DFT results

[Hartree-Fock] CuGaCl4 [I-4]: V/N = 35.7 Å³ per atom [measured: CuGaCl4 (P-42c): volume 24.90 Å³/atom (288 K, diffraction)]
[Stillinger-Weber (force field)] CdZn3S3Te [Cm], -1.5% uniaxial strain along [100]: E_strain = 1.634 meV per atom, uniaxial normal stress (compression negative) = -1.495 GPa
[DFT-r2SCAN] Cs2GeF2Cl4 [I4/mmm, #139], at 1 GPa: a-axis lattice constant = 6.842 Å, c-axis length = 10.19 Å, crystal density = 3.608 g cm⁻³, avg. NN distance rNN = 2.403 Å, minimum first-shell distance around F = 1.807 Å, maximum first-shell F–neighbour separation r_max = 1.807 Å
[DFT-PBEsol] cassiterite (SnO2), +1% biaxial strain in the (100) plane: E_strain = 1.838 meV per atom, half-trace of the in-plane stress tensor (compression negative) = 2.562 GPa
[DFT-HSE06] Pb2Se3S [Fmm2, #42]: V/N = 26.3 Å³ per atom
[DFT-r2SCAN] Si2Ge3C [Imm2]: V/N = 17.9 Å³ per atom
[TASK] ScCu4Au [F-43m, #216]: DOS within ~0.2 eV of EF = 0.535 states/eV per atom
[DFT-PBEsol] WV2C2Si [P63/mmc, #194]: lowest q = 0 optical phonon frequency ν_opt (minus sign if imaginary) = 63.19 cm⁻¹, ρab (phonon-limited, 300 K) = 50.28 micro-ohm cm, ρph(300 K) along c = 71.72 micro-ohm cm, λ = 1.029, electron MFP at 300 K = 1.775 nm
[r²SCAN+rVV10] TiCu2Ga [P4/mmm, #123]: DOS within ~0.2 eV of EF = 0.902 states/eV per atom, mean carrier speed at the Fermi energy = 3.400 10⁵ m/s
[HISS] beta-WP2, +1% biaxial strain in the (001) plane: DOS within ~0.2 eV of EF = 0.141 states/eV per atom, E_strain = 4.215 meV per atom, half-trace of the in-plane stress tensor (compression negative) = 4.615 GPa
[SCAN] RhPtNiAl3 [P4mm] (remark: doubtful: it includes the strain energy of another functional's geometry): enthalpy of formation = -1.09 eV atom⁻¹
[DFT-r2SCAN] SnSiS4 [I-4]: Debye temperature ΘD from the average sound velocity = 241.7 K
[DFT-HSE06] In3AlGa2P6 [C2/m, #12]: V/N = 18.5 Å³ per atom
[DFT-HSE06] Pd7In [I4/mmm, #139], +3% uniaxial strain along [100] (remark: without LO-TO splitting): top zone-centre optical mode = 211 cm⁻¹
[SevenNet-0 (machine-learned potential)] Hf4InGaC2 [P-6m2, #187]: bulk modulus = 123 GPa
[DFT-r2SCAN] Cd2ZnSeTeS [Cc, #9]: hole effective mass (harmonic mean over directions) = 0.330 m₀, maximum zone-centre phonon frequency ω_max of the modelled cell = 292.4 cm⁻¹, mixing energy relative to Cd2ZnSeTe2 and Cd2ZnSeS2 in the Cmc21 structure = 8.407 meV per atom
[r²SCAN0] AlB2N3 [P3m1], at 1.5 GPa: computed band gap Eg = 5.52 eV
[DFT-HSE06] YVO4 [P4/nbm, #125]: computed band gap Eg = 3.73 eV [measured: YVO4 (I41/amd): band gap 3.8 eV]
[DFT-PBEsol] YRhPdZn [F-43m]: DOS within ~0.2 eV of EF = 0.520 states/eV per atom, mean carrier speed at the Fermi energy = 4.262 10⁵ m/s
[DFT (LDA)] LiTaIrAl [F-43m]: computed lowest direct bandgap = 1.227 eV
[r²SCAN+SOC] SrRhGa [P4/nmm, #129]: DOS within ~0.2 eV of EF = 0.233 states/eV per atom
[rMS-RPBEl] B2PAs [P-4m2, #115]: V/N = 12.8 Å³ per atom
[r²SCAN+D3(BJ)-ATM] In2Ga4AlP7 [Imm2]: hole effective mass (harmonic mean over directions) = 0.289 m₀
[DFT-PBEsol] TiMo4 [R-3m] (remark: without LO-TO splitting): top zone-centre optical mode = 284 cm⁻¹